DFT results

Calculations on Bi2SbTe3 in P3m1 with PBE+D3(BJ) yield a formation enthalpy of -0.1 eV/atom. With PET-OMAD-S (machine-learned potential), we obtain for ordered Hf0.5Zr0.5O2 in P-4m2 (+1.2% biaxial strain parallel to (001)) a volume of 11 Å^3/atom. In the lab, W (Im-3m) shows a volume of 15.85 Å³/atom (diffraction). Calculations on W with DFT (LDA) yield a volume of 15 Å^3/atom. As measured, unstrained PdSe2 (Pbca) has a band gap of 0.4 eV (powder, resistivity). With PBE+rVV10L, we obtain for pyrite-type PdSe2 (+4.5% biaxial strain parallel to (001)) a calculated band gap of 0.0 eV. With DFT-PBEsol, we obtain for Hf2NiCu in Amm2 (+1.6% biaxial strain in the (010) plane) (remark: doubtful) an average in-plane normal stress (+ tensile, − compressive) of 3.017 GPa. With DFT-PBE, we obtain for GaAl6P7 in R3m a mass per unit volume of 2.550 g/cm³, a mean distance to the closest neighbouring atom of 2.383 angstrom, a lattice parameter along the a axis of 3.894 angstrom, a unit cell dimension c of 66.73 angstrom and a ⟨d⟩ from the P site to its 4 NNs of 2.384 angstrom. Calculations on CoCu in P-3m1 with MACE-MPA-0 (machine-learned potential) yield a formation enthalpy of 0.1 eV/atom. With DFT-PBEsol, we obtain for CsRbCl2 in P-3m1 (remark: without LO-TO splitting) a highest phonon wavenumber at q = 0 (without LO–TO splitting) of 145 cm-1. With DFT-PBE, we obtain for AuCr2RuO4 in C2/m (remark: not the ground state) a volume of 12 Å^3/atom. With MACE-MPA-0 (machine-learned potential), we obtain for Mg2SbBr in R-3m a formation enthalpy of -0.7 eV/atom. Calculations on PdAuAg6 in P4/mmm with SevenNet-0 (machine-learned potential) yield a formation enthalpy of -0.1 eV/atom. With DFT-r2SCAN, we obtain for ScAl3C3 in P6_3/mmc (+1% axial strain along [0001] at fixed cross-section) a strain-induced change in total energy of 1.113 meV per atom and a σ (uniaxial, tension positive) of 3.216 GPa.